Simulation summary

Within DFT-r2SCAN, CoNiGe₄ [R3̄m, #166] (in the RuNiGe₄ lattice) is found to have a density of states N(E) averaged over approximately E_F ± 0.2 eV of 0.353 states/eV per atom.
Within PBE+D3(BJ), Nb2S3Se [R3m] is found to have a density of states N(E) averaged over approximately E_F ± 0.2 eV of 0.877 states/eV per atom.
MoSSe [P-6m2] was studied in DFT (LDA) (remark: doubtful: it includes the strain energy of another functional's geometry), where its formation energy from the elements equals -0.90 eV per atom.
Within vdW-DF-cx, SbAlO₃ [P4mm, #99] (remark: doubtful: it includes the strain energy of another functional's geometry) is found to have a formation energy from the elements of -2.16 eV per atom.
Within DFT-PBEsol, ScCdInO₄ [R3m, #160] (10 GPa) (remark: without LO-TO splitting) is found to have a highest-frequency Γ mode without LO–TO splitting of 638 cm-1.
Within DFT-PBE, Pt₃PdSi₄ [Pm, #6] (+2.25% (010) biaxial strain) is found to have an average volume per atom of 15.7 Å^3/atom.
Within DFT-PBEsol, tantalum tetratelluride (TaTe₄) [P4/mcc, #124] (-1.2% (001) biaxial strain) is found to have a unit-cell parameter a of 6.410 Å, a unit-cell edge length c of 6.790 Å, a density of 8.231 g/cm3, an average nearest-neighbor distance of 2.856 Å, a shortest Te nearest-neighbour distance of 2.856 Å and a maximum first-shell bond length around tellurium of 3.249 Å. Experimentally, unstrained TaTe4 (P4/mcc) has a = 6.515, c = 6.811 Å (X-ray diffraction).
Within DFT-r2SCAN, NaBaNbBiO6 [F-43m] (at 4 GPa) is found to have an average volume per atom of 14.3 Å^3/atom.